Formula, Space group, Case, Method, Remark, Result, measured
KH₂N, P2₁2₁2, "neutral N interstitial (Nᵢ), 32-atom simulation cell", DFT-HSE06, doubtful: the result may have an error that comes from the set-up or the analysis, maximum local spin moment 0.170 Bohr magnetons, -
LaNiSb₂ (lanthanum nickel antimonide), P4/nmm, -, LAK, -, density of states N(E) averaged over approximately E_F ± 0.4 eV 0.566 states/eV per atom, -
Hf₈Ni₄As₃P, Cm, -, OFR2, doubtful: it includes the strain energy of another functional's geometry, alloy formation enthalpy from the P21/m parent compounds Hf₂NiP and Hf₂NiAs 2.060 meV atom⁻¹, -
HfGa2, Cmmm, -, DFT-r2SCAN, -, V/N 17.2 Å³/atom, HfGa2 (I41/amd): volume 17.36 Å³/atom (diffraction)
InGaN2, P-4m2, -, GW (G0W0@r²SCAN), -, computed largest spacing between adjacent energy levels near the Fermi level 1.055 eV; computed occupied-unoccupied gap 1.055 eV, "In0.5Ga0.5N (alloy, wurtzite, P63mc): band gap 1.75 eV (film, 295 K, optical absorption)"
TaWAu intermetallic, P4/nmm, "(100)-oriented surface, 8.2 Å thick layer", DFT-PBEsol, -, WF 4.35 eV, -
Pb₄SSe₂Te, P4/mmm, "(110)-oriented surface, 9.2 Å thick layer", HISS+SOC, -, computed band gap E_g 0.29 eV, -
Ge₂Se₃, R3̄m, "Se-site Sb (SbSe) (6-fold site), 1/21 substitution", rVV10, -, ΔE_sub 0.61 eV, -
VNi₁₄Ga intermetallic, P4/mmm, "neutral Ni vacancy defect (Va(Ni)) (site 3 of 5), 32-atom simulation cell", DFT-r2SCAN, doubtful, density of states N(E) averaged over approximately E_F ± 0.4 eV 1.001 states/eV per atom; spin polarization near the Fermi level -61.62 %; cell spin magnetic moment 12.66 Bohr magnetons; maximum local spin moment 0.979 Bohr magnetons, -
Ag₂Cu₃Al intermetallic, -, "(001)-cut slab, thickness ≈ 13 Å, indices referred to the ordered cell, Ni substituted for the outermost Ag", DFT-PBEsol, -, mean nearest-neighbor separation 2.475 angstrom; vertical distance between the top and bottom atoms 10.49 angstrom; distance from a substituted site to the nearest host atom in the film 2.368 angstrom, -
Co3GaAl2In, C2/m, -, DFT-PBEsol, -, magnetic moment 0.12 μ_B/atom, -
CoNi3Cu3, R3m, "(11-20) surface, 3.7 Å film", SevenNet-0 (machine-learned potential), -, surface formation energy 1.91 J/m², -
SrMg₄Ge₃ (strontium magnesium germanide), P4/mmm, "neutral Ge vacancy defect (VGe) (8-fold site), 32-site supercell, all Δμ = 0 relative to the elemental phases", DFT-HSE06, doubtful: it includes the strain energy of another functional's geometry, formation energy E_f 2.31 eV, -
La₂AgSi (lanthanum silver silicide), P2₁/m, "(010)-oriented surface, 8.8 Å thick layer", r²SCAN+rVV10, -, surface formation energy 1.11 J/m², -
Y₄Ru₃Ni intermetallic, -, "(100)-cut slab, roughly 7 Å in thickness, a {110} face of the cubic parent, outermost nickel substituted with cobalt", DFT-HSE06, doubtful, WF 3.61 eV, -
Ti5AlSb2, I4/mcm, "(101) surface, 11.5 Å film", PET-OMAD-S (machine-learned potential), -, surface formation energy 1.65 J/m², -
TiNbV4, F-43m, "W substituting for Nb, 1 in 4", DFT-r2SCAN, -, density of states N(E) averaged over approximately E_F ± 0.4 eV 1.567 states/eV per atom, -
WReS₄ (tungsten rhenium sulfide), -, two-dimensional (2D) nanosheet, HISS+SOC, -, computed occupied-unoccupied gap 0.750 eV, -
Nb₂W₅C₂N₅, P6̄m2, -, DFT-HSE06, doubtful: it includes the strain energy of another functional's geometry, enthalpy of formation -0.53 eV per atom, -
TaIr intermetallic, I4₁/amd, "(001)-oriented surface, 10.4 Å thick layer", DFT-PBEsol, -, WF 4.47 eV, -
ZrMn₆AlSn₅ intermetallic, P6̄m2, "neutral Al-on-Sn antisite defect (AlSn) (site 3 of 4), 39-atom simulation cell", DFT-PBEsol, -, density of states N(E) averaged over approximately E_F ± 0.4 eV 0.664 states/eV per atom; spin polarization near the Fermi level 7.17 %; maximum local spin moment 2.228 Bohr magnetons, -
AuSb2F12, P-1, "neutral H interstitial, 30-atom cell", rVV10, -, largest displacement magnitude among host-lattice atoms 0.558 angstrom, -
CdI2-type VTe₂, -, "vanadium-site Ta (Ta(V)), 1/9 substitution", vdW-DF2, doubtful, cell spin magnetic moment 10.9 Bohr magnetons, -
La₄GaSn₃ intermetallic, Pmm2, "Ga-site Zn (ZnGa), 1/4 substitution", DFT (LDA), -, density of states N(E) averaged over approximately E_F ± 0.4 eV 0.855 states/eV per atom, -
Pb₄SnS₅ (lead tin sulfide), I4/m, "(100)-oriented surface, 9.3 Å thick layer", HISS+SOC, "doubtful: the cells may differ in a second way, such as a distortion that only some of them made, so their differences needn't come from the stated change", computed band gap E_g 1.50 eV, "bulk Pb0.8Sn0.2S (alloy, Pnma): band gap 1.22 eV (295 K, diffuse reflectance)"
RbLiCdS2, C2/m, -, r²SCAN+D3(BJ)-ATM, -, CBM effective mass 0.29 mₑ, -
wolframite-type ScTaO4, P2/c, "Ru substituting for Sc, 1 in 4", DFT-HSE06, -, a-axis length 4.762 angstrom; unit-cell parameter b 5.677 angstrom; unit-cell parameter c 5.104 angstrom; average bond length at the dopant site (6 nearest neighbors) 2.060 angstrom; atomic volume change ΔΩ/Ω_0 -1.014 %, -
Sn2Ge3SiN8, Imm2, "C substituting for Ge (4-fold site), 1 in 6", HSE12s, -, computed largest spacing between adjacent energy levels near the Fermi level 1.329 eV; computed occupied-unoccupied gap 1.329 eV, -
Sb₄Se₃, R3̄m, "neutral Se vacancy defect (VSe) (3-fold site), 28-atom simulation cell", r²SCAN+D3(BJ), -, average outward breathing displacement of the defect's nearest neighbours -0.142 angstrom; largest displacement magnitude among host-lattice atoms 0.160 angstrom, -
TaSn₂Se₆ (tantalum tin selenide), C2/m, "two-dimensional (2D) nanosheet, layer count 2", r²SCAN+D3(BJ), -, WF 5.34 eV, -
SrLa₂P (strontium lanthanum phosphide), R3m, -, r²SCAN-L, -, computed band gap E_g 0.00 eV, -
NiBiSe (nickel bismuth selenide), P2₁3, "(001)-oriented surface, 6.1 Å thick layer", DFT-r2SCAN, -, E_vac − E_CBM 4.41 eV, -